[MS0] AuInSn (No. 129): volume = 22 Å³ per atom
[HSE12] NiRhVW (No. 47): theoretical band gap = 0.0 eV
[MACE-MPA-0 (machine-learned potential)] AgPt₄ (No. 87), on the lattice of Pt4Cu (remark: without LO-TO splitting): top optical phonon = 200 cm⁻¹
[revPBE0] SrTe (strontium monotelluride) (No. 194), +2.4% uniaxial strain along [11-20]: theoretical band gap = 3.3 eV [observed: unstrained SrTe (Fm-3m): smallest direct gap 3.6 eV (optical spectroscopy)]
[r²SCAN+rVV10] ordered IrGa₀.₅Al₀.₅ (No. 123), on the lattice of Co2GaAl: density of states within about 0.2 eV of the Fermi level = 0.202 states/eV per atom, mean Fermi velocity = 4.279 10⁵ m/s
[PET-MAD-S 1.6 (machine-learned potential)] InPdZr₆ (No. 200): energy of formation = -0.3 eV per atom
[PBEsol0] KRb3Mg4Bi4 (I4mm): volume = 34 Å³ per atom
[PBEsol] BiO₁₀Sb₃Si₂ (No. 1): static permittivity = 32
[TM] CaB2SiO6 (R-3): mean electron mass = 1.80 electron masses
[PBEsol] Mg2LiAlSe4 (Cm): shear modulus (Hill average) = 14.81 GPa, Young's modulus (Hill average) = 39.76 GPa, Poisson's ratio (Hill average) = 0.342, longitudinal speed of sound in a polycrystal = 4.282 km/s, transverse speed of sound in a polycrystal = 2.096 km/s
[r2SCAN] EuRhGa (P4/nmm) (remark: without LO-TO splitting): top optical phonon = 227 cm⁻¹
[LDA] C₂Hf₃N₂Zr (No. 187): energy of formation = -1.6 eV per atom
[DSH] tetragonal tungstia (No. 130), +3% uniaxial strain along [110]: theoretical smallest direct gap = 2.321 eV [observed: unstrained WO3 (P21/c): smallest direct gap 3.5 eV (direct optical gap, photoelectrochemical)]
[r²SCAN+D3(BJ)+SOC] Pt₂Ti (No. 139): density of states within about 0.2 eV of the Fermi level = 0.638 states/eV per atom, mean Fermi velocity = 2.924 10⁵ m/s
[LDA] AuCuMgPd (No. 47): volume = 14 Å³ per atom
[SCAN+rVV10] Ga₂Rh₃Sr (No. 191) (remark: doubtful): density of states within about 0.2 eV of the Fermi level = 0.514 states/eV per atom
[HSE06] BaCuLaS₂Te (No. 63): theoretical band gap = 1.6 eV
[HISS] TiCoGe (P63/mmc), on the lattice of MnCoGe: density of states within about 0.2 eV of the Fermi level = 0.218 states/eV per atom, spin polarisation near the Fermi level = -6.68 %, largest spin moment on one atom = 1.435 μB
[rigid-ion Morse (force field)] CaAl₂O₄ (calcium monoaluminate) (No. 11), -0.8% biaxial strain in the (001) plane (remark: without LO-TO splitting): top optical phonon = 857 cm⁻¹
[HSE06+D3(BJ)] InSiTe2S (C2), at 0.5 GPa: volume = 26 Å³ per atom
[r2SCAN] ordered AlAs₀.₅Sb₀.₅ (No. 160), +3% uniaxial strain along [0001]: volume = 27 Å³ per atom
[SCAN] KSbSr (No. 194): theoretical band gap = 0.9 eV
[r²SCAN+rVV10] LiO₆Pb₂Sc (No. 146), +1.6% uniaxial strain along [11-20], other dimensions held: energy relative to the unstrained cell = 1.991 meV/atom, uniaxial stress, positive in tension = 3.174 GPa
[r2SCAN] CaOsPtSi₂ (No. 119): density of states within about 0.2 eV of the Fermi level = 0.281 states/eV per atom